At the GGA-PBEsol level, the (001) surface of InSe (Pnnm) (4.1 Å film) shows a mean distance to the nearest neighbour of 2.654 Å, a distance between the film's outermost nuclei of 3.192 Å and a shortest distance between two atoms of 2.654 Å.
According to GGA-PBEsol, Ruddlesden-Popper barium orthoplumbate has a lattice constant a of 4.323 Å and a lattice constant c of 13.26 Å. In the lab, it shows a = 4.296, c = 13.229 Å (diffraction).
At the HSE06@PBE level, Ge replacing Si (Ge_Si) (site 3 of 5) in PbSi5C6 (Cm) (1 in 10) shows a theoretical widest gap near the Fermi level of 1.561 eV and a theoretical gap between filled and empty levels of 1.561 eV.
At the GGA-PBE level, Fe2Pt2NiPd (P1) shows a density of 13.35 g/cm³, a mean distance to the nearest neighbour of 2.598 Å, a lattice constant a of 5.374 Å, a lattice constant b of 5.378 Å, a lattice constant c of 7.049 Å and a mean distance from Ni to its 12 nearest neighbours of 2.691 Å.